Simulation summary

## Ge5Si (space group #8), Ga_Si, +1.5% (11-20) biaxial strain ({110} of the parent cubic lattice), 25% Ga-doped
DFT-PBE results
lattice constant a: 7.104 Å
lattice constant b: 4.019 Å
lattice constant c: 10.03 Å
mean distance from the doped site to its 4 nearest neighbours: 2.490 Å
change in volume per atom: 0.055 %

## GaIn3Se3S (space group #156), Sb_S, -3% biaxial strain in the (0001) plane (indexed on the ordered cell), 1 in 4
PBE+D3(BJ) results
lattice constant a: 3.811 Å
lattice constant c: 16.73 Å
mean distance from the doped site to its 3 nearest neighbours: 2.789 Å
change in volume per atom: 0.294 %

## Li3NbS4 (space group P-43m), Se substituting for S, 1 in 16
DFT-r2SCAN results
lattice constant a: 6.058 Å
mean distance from the doped site to its 4 nearest neighbours: 2.588 Å

## cadmium tin chloride (CdSnCl4) (space group #12)
rev-vdW-DF2 results
lattice constant a: 11.65 Å
lattice constant b: 4.007 Å
lattice constant c: 7.135 Å
density: 3.804 g/cm³
mean distance to the nearest neighbour: 2.699 Å
β of the conventional cell: 102.3 °

## lanthanum titanium silicide (LaTi3Si4) (space group #6), Sb_Si (site 3 of 4), x_Sb = 12.5%
DFT-r2SCAN results
lattice constant a: 5.314 Å
lattice constant b: 3.816 Å
lattice constant c: 7.209 Å
mean distance from the doped site to its 9 nearest neighbours: 2.859 Å
change in volume per atom: 2.523 %

## intermetallic Ag3Li3Ga2 (space group #187)
DFT-PBEsol results
lattice constant a: 5.663 Å
lattice constant c: 4.460 Å

## intermetallic CuCoAl2 (space group #123)
DFT (LDA) results
lattice constant a: 2.816 Å
lattice constant c: 5.909 Å

## lithium silver niobium sulfide (Li2AgNbS4) (space group #111)
DFT-PBEsol results
lattice constant a: 6.053 Å
lattice constant c: 5.806 Å

## CrAsBr (space group #156)
rev-vdW-DF2 results
lattice constant a: 3.635 Å
lattice constant c: 5.711 Å

## indium gallium aluminum nitride (InGa3Al2N6) (space group #156), C_N (next to 1 Ga and 3 In), x_C = 4.17%
DFT-PBE results
lattice constant a: 3.239 Å
lattice constant c: 15.96 Å
mean distance from the doped site to its 4 nearest neighbours: 2.071 Å
change in volume per atom: 0.250 %

## zinc metastannate (ZnSnO3) (space group #155)
DFT-r2SCAN results
lattice constant a: 5.270 Å
lattice constant c: 14.26 Å

## Ti3MoAl2N2 (space group P3m1)
DFT-PBE results
lattice constant a: 2.997 Å
lattice constant c: 13.58 Å

## selenium (Se) (space group #152)
PBE+D3(BJ) results
lattice constant a: 4.045 Å
lattice constant c: 5.135 Å
lab value: a = 4.366, c = 4.954 Å (hexagonal A8)

## inverse Heusler Mn2CoAl (space group F-43m)
DFT-PBEsol results
remark: doubtful
lattice constant a: 5.646 Å
density: 7.227 g/cm³
mean distance to the nearest neighbour: 2.445 Å
shortest distance between two atoms: 2.445 Å
lab value: a = 5.798 Å (polycrystal, powder X-ray diffraction)

## rutile vanadium dioxide (space group #136)
DFT-PBE results
lattice constant a: 4.588 Å
lattice constant c: 2.844 Å
density: 4.603 g/cm³
mean distance to the nearest neighbour: 1.925 Å
shortest distance between two atoms: 1.925 Å
lab value: a = 4.54 Å (rutile, X-ray diffraction), density = 4.65 g/cm³ (tetragonal, theoretical density)

## Ba2ZnWO6 (space group Fm-3m)
DFT-PBEsol results
lattice constant a: 8.089 Å
density: 7.778 g/cm³
mean distance to the nearest neighbour: 2.135 Å
mean distance from Ba to its 12 nearest neighbours: 2.861 Å
lab value: a = 8.116 Å

## H4MnO2Cl2 (space group #12)
DFT-PBE results
lattice constant a: 8.097 Å
lattice constant b: 8.719 Å
lattice constant c: 3.752 Å
density: 2.102 g/cm³
mean distance to the nearest neighbour: 1.390 Å
β of the conventional cell: 105.1 °
lab value: a = 7.406, b = 8.803, c = 3.688 Å (298 K, X-ray powder diffraction, on the paper's own axes), density = 2.259 g/cm³ (298 K, X-ray diffraction)

## tantalum niobium nitride (TaNbN2) (space group #25), C_N (site 2 of 4), on 1 of 12 sublattice sites
DFT-PBEsol results
lattice constant a: 2.939 Å
lattice constant b: 8.579 Å
lattice constant c: 5.087 Å
mean distance from the doped site to its 6 nearest neighbours: 2.217 Å
change in volume per atom: 0.356 %

## Al5As2Sb3 (space group #119)
DFT-PBEsol results
lattice constant a: 4.229 Å
lattice constant c: 29.81 Å

## titanium iridium oxide (TiIrO4), (100) thin film, film thickness ca. 10 Å, Miller indices {110} referred to the underlying tetragonal lattice
DFT-PBEsol results
lattice constant a: 3.058 Å
lattice constant b: 6.442 Å
mean distance to the nearest neighbour: 1.919 Å
height between the outermost atoms: 8.779 Å

## 2H-WSe2 (space group P63/mmc), under +4.5% of biaxial strain in the (0001) plane
rev-vdW-DF2 results
lattice constant a: 3.428 Å
lattice constant c: 12.87 Å
lab value: unstrained WSe2 (2H, P63/mmc): a = 3.282, c = 12.937 Å

## PdPtGe (space group Pm), Zn substituting for Pd (site 1 of 3), 11.1% Zn
DFT-PBEsol results
lattice constant a: 6.682 Å
lattice constant b: 3.449 Å
lattice constant c: 6.763 Å
mean distance from the doped site to its 11 nearest neighbours: 2.774 Å
change in volume per atom: 0.073 %

## gallium aluminum nitride (GaAlN2) (space group #26), Ge_Al, on 1 of 8 sublattice sites
DFT-PBE results
lattice constant a: 3.188 Å
lattice constant b: 5.517 Å
lattice constant c: 5.192 Å
mean distance from the doped site to its 4 nearest neighbours: 1.931 Å
change in volume per atom: 1.911 %

## barium zirconium titanium oxide (Ba2ZrTiO6) (space group #225), Fe_Ti, on 1 of 4 sublattice sites
DFT-PBEsol results
lattice constant a: 8.149 Å
mean distance from the doped site to its 6 nearest neighbours: 1.971 Å
change in volume per atom: -0.605 %

## AuTe2I (space group Pmma)
DFT-PBE results
lattice constant a: 12.97 Å
lattice constant b: 4.134 Å
lattice constant c: 4.820 Å
density: 7.441 g/cm³
mean distance to the nearest neighbour: 2.911 Å
mean distance from Te to its 3 nearest neighbours: 2.762 Å
lab value: a = 12.579, b = 4.056, c = 4.741 Å (diffraction, on the paper's own axes)

## tantalum pentoxide (Ta2O5), (010) thin film, thickness t ≈ 13 Å
DFT-PBEsol results
lattice constant a: 3.848 Å
lattice constant b: 3.875 Å
mean distance to the nearest neighbour: 1.923 Å
height between the outermost atoms: 10.99 Å

## PdF2-type magnesium fluoride, O_F, on 1 of 16 sublattice sites
DFT-PBEsol results
lattice constant a: 4.950 Å
mean distance from the doped site to its 3 nearest neighbours: 2.041 Å
change in volume per atom: 0.587 %

## Sr2In2GaPb (space group P3m1), Au substituting for Ga, 1 in 4
DFT-PBE results
lattice constant a: 5.030 Å
lattice constant c: 8.338 Å
mean distance from the doped site to its 3 nearest neighbours: 2.895 Å
change in volume per atom: -3.646 %

## Zr2CN (space group #166), Ta_Zr, on 1 of 14 sublattice sites
DFT-PBEsol results
lattice constant a: 3.251 Å
lattice constant c: 15.95 Å
mean distance from the doped site to its 6 nearest neighbours: 2.248 Å
change in volume per atom: -1.072 %

## neodymium gold silicide (NdAu2Si2) (space group #139)
DFT-PBEsol results
remark: not the ground state
lattice constant a: 4.266 Å
lattice constant c: 10.19 Å
density: 10.64 g/cm³
mean distance to the nearest neighbour: 2.593 Å
shortest distance between two atoms: 2.323 Å
lab value: a = 4.28, c = 10.17 Å (diffraction)

## α-sodium aluminate, Ge_Al, on 1 of 16 sublattice sites
DFT-PBEsol results
lattice constant a: 2.891 Å
lattice constant c: 15.94 Å
mean distance from the doped site to its 6 nearest neighbours: 2.059 Å
change in volume per atom: 1.512 %

## platinum palladium germanide (PtPdGe2) (space group #26)
DFT-PBE results
lattice constant a: 3.697 Å
lattice constant b: 6.248 Å
lattice constant c: 5.802 Å
density: 11.07 g/cm³
mean distance to the nearest neighbour: 2.514 Å
shortest distance between two atoms: 2.500 Å